Computed values

Cd1 U1 (P4/mmm) was studied in optB88-vdW, where its mean density of states in a window of roughly ±0.2 eV centred on E_F equals 1.782 states/eV per atom, its Fermi-surface average of v_F equals 2.516 10⁵ m/s, its spin polarization P close to the Fermi level equals 28.91 % and its largest local magnetic moment (spin contribution) equals 1.477 μB.
Within HSE12s, Ca1 Ni1 O3 (Pm-3m) (remark: doubtful) is found to have a mean density of states in a window of roughly ±0.2 eV centred on E_F of 0.259 states/eV per atom and a largest local magnetic moment (spin contribution) of 1.165 μB.
Co3Pb (Cmcm) was studied in WC, where its mean density of states in a window of roughly ±0.2 eV centred on E_F equals 0.909 states/eV per atom, its spin polarization P close to the Fermi level equals -37.80 % and its largest local magnetic moment (spin contribution) equals 1.570 μB.
Mo2 Ru3 (P3m1) (at p = 8 GPa) was studied in LDA, where its mean density of states in a window of roughly ±0.2 eV centred on E_F equals 0.898 states/eV per atom.
Cr1 Hf4 Ti1 (Amm2) was studied in WC, where its mean density of states in a window of roughly ±0.2 eV centred on E_F equals 1.298 states/eV per atom.
Within r²SCAN, Fe2Pt (C2/m) (at 6 GPa) is found to have a mean density of states in a window of roughly ±0.2 eV centred on E_F of 0.623 states/eV per atom, a spin polarization P close to the Fermi level of -55.65 % and a largest local magnetic moment (spin contribution) of 3.023 μB.
Co1 Ni2 Si4 V2 (P3m1) was studied in r²SCAN, where its mean density of states in a window of roughly ±0.2 eV centred on E_F equals 0.402 states/eV per atom, its spin polarization P close to the Fermi level equals 52.74 % and its largest local magnetic moment (spin contribution) equals 0.735 μB.
Within TM, Pt7 Si1 (Fm-3m) is found to have a mean density of states in a window of roughly ±0.2 eV centred on E_F of 1.045 states/eV per atom.
Within GGA-PBEsol, B4 Mn3 (Immm) ((010) biaxial strain, ε = +2%) is found to have a mean density of states in a window of roughly ±0.2 eV centred on E_F of 0.628 states/eV per atom, a spin polarization P close to the Fermi level of 19.49 %, a largest local magnetic moment (spin contribution) of 1.800 μB, an E(ε) − E(0) of 9.215 meV per atom and a direction-averaged in-plane stress σ_ip (positive for tension) of 9.598 GPa. When unstrained B4 Mn3 (Immm) is measured, the ordered moment is 0.44 μB (powder, for Mn, Mn at 4(g) site, neutron diffraction).
C1 Ge2 Si3 (Imm2) (at p = 6 GPa) was studied in GGA-PBEsol, where its mean density of states in a window of roughly ±0.2 eV centred on E_F equals 0.101 states/eV per atom.
CuGe2SSe2 (Imm2) was studied in r²SCAN, where its mean density of states in a window of roughly ±0.2 eV centred on E_F equals 0.330 states/eV per atom.
Co1 Pt3 (P4/mmm) was studied in rSCAN, where its mean density of states in a window of roughly ±0.2 eV centred on E_F equals 0.849 states/eV per atom, its Fermi-surface average of v_F equals 4.752 10⁵ m/s, its spin polarization P close to the Fermi level equals -43.14 %, its G_Hill equals 94.25 GPa, its E_Hill equals 251.1 GPa and its C11 equals 446.4 GPa.
Within HSE06, Mn3PbGe2 (P6/mmm) is found to have a mean density of states in a window of roughly ±0.2 eV centred on E_F of 0.496 states/eV per atom, a spin polarization P close to the Fermi level of -12.69 % and a largest local magnetic moment (spin contribution) of 3.331 μB.
TiNbMo2O6 (R3) was studied in GGA-PBEsol, where its mean density of states in a window of roughly ±0.2 eV centred on E_F equals 0.677 states/eV per atom, its spin polarization P close to the Fermi level equals -15.46 % and its largest local magnetic moment (spin contribution) equals 0.438 μB.
Au1 Cu5 (P-62m) was studied in HISS, where its mean density of states in a window of roughly ±0.2 eV centred on E_F equals 0.226 states/eV per atom.
Hg1 Na2 S2 Sn1 Te2 (Fmm2) (+1.5% uniaxial deformation along [001]) was studied in LDA, where its mean density of states in a window of roughly ±0.2 eV centred on E_F equals 0.101 states/eV per atom.
Within MS0, Ir1 O3 (R-3c) ((11-20) biaxial strain, ε = +2%) is found to have a mean density of states in a window of roughly ±0.2 eV centred on E_F of 0.469 states/eV per atom.
Within r2SCAN-L, B1 Fe1 (Cmcm) (+1% uniaxial deformation along [010]) is found to have a mean density of states in a window of roughly ±0.2 eV centred on E_F of 0.707 states/eV per atom, a Fermi-surface average of v_F of 3.003 10⁵ m/s, a spin polarization P close to the Fermi level of -43.02 % and a largest local magnetic moment (spin contribution) of 1.511 μB. Experiment gives unstrained B1 Fe1 (Pnma) an ordered moment of 1.1 μB (for Fe, 4 K, magnetisation).
Within vdW-DF, Mg2Zr2Mn (I4/mmm) (-3% uniaxial strain along [110], other dimensions held) is found to have a mean density of states in a window of roughly ±0.2 eV centred on E_F of 0.764 states/eV per atom.
Within GGA-PBEsol, L12 TiIr3 (Pm-3m) (at p = 8 GPa) is found to have a mean density of states in a window of roughly ±0.2 eV centred on E_F of 0.656 states/eV per atom and a Fermi-surface average of v_F of 5.046 10⁵ m/s.
Within r²SCAN, Hf2 N1 Zr1 (P4/nmm) is found to have a mean density of states in a window of roughly ±0.2 eV centred on E_F of 0.591 states/eV per atom, a G_Hill of 87.50 GPa, an E_Hill of 218.6 GPa, a C11 of 278.2 GPa, a C12 of 83.06 GPa and a C13 of 100.0 GPa.
Ga1 Sb2 Se1 (R3m) (+3.6% [0001]/[11-20] shear strain) was studied in rev-vdW-DF2, where its mean density of states in a window of roughly ±0.2 eV centred on E_F equals 0.416 states/eV per atom, its Fermi-surface average of v_F equals 6.469 10⁵ m/s, its E(ε) − E(0) equals 0.001 meV per atom and its shear stress equals 0.157 GPa.
Within PBEsol+SOC, Fe1 Ge2 Mn1 (P4/mmm) is found to have a mean density of states in a window of roughly ±0.2 eV centred on E_F of 0.717 states/eV per atom, a largest local magnetic moment (spin contribution) of 0.801 μB and a largest single-atom μ_orb (magnitude) of 0.015 μB.
Mn6FeGaO2 (Fm-3m) was studied in HSE06, where its mean density of states in a window of roughly ±0.2 eV centred on E_F equals 0.344 states/eV per atom, its spin polarization P close to the Fermi level equals 7.05 % and its largest local magnetic moment (spin contribution) equals 3.965 μB.